{"formula": "tetragonal In2Al2NAs3", "sg": "P-4m2", "xc": "PET-OMat-S (machine-learned potential)", "lowest Γ-point phonon frequency excluding acoustic modes (imaginary reported as negative) [1/cm]": 57.39}
{"formula": "rhombohedral BaSrZr2O6", "sg": "R3", "xc": "MACE-MPA-0 (machine-learned potential)", "atomic volume [Å³/atom]": 16}
{"formula": "hexagonal lithium niobite", "sg": "P63/mmc", "xc": "DFT (r2SCAN)", "atomic volume [Å³/atom]": 10, "measured": "volume = 9.66 Å³/atom (diffraction)"}
{"formula": "hexagonal Li6AsP", "sg": "P-6m2", "case": "superlattice period 1 + 1", "xc": "PET-OMat-S (machine-learned potential)", "direction-averaged lattice contribution to the thermal conductivity at 300 K [W m⁻¹ K⁻¹]": 2.574, "in-plane (⊥ c) lattice thermal conductivity at 300 K [W m⁻¹ K⁻¹]": 2.724, "lattice contribution to the c-axis thermal conductivity at 300 K [W m⁻¹ K⁻¹]": 2.273, "isotopically pure lattice thermal conductivity κ_pure at 300 K, averaged over x, y and z [W m⁻¹ K⁻¹]": 2.587}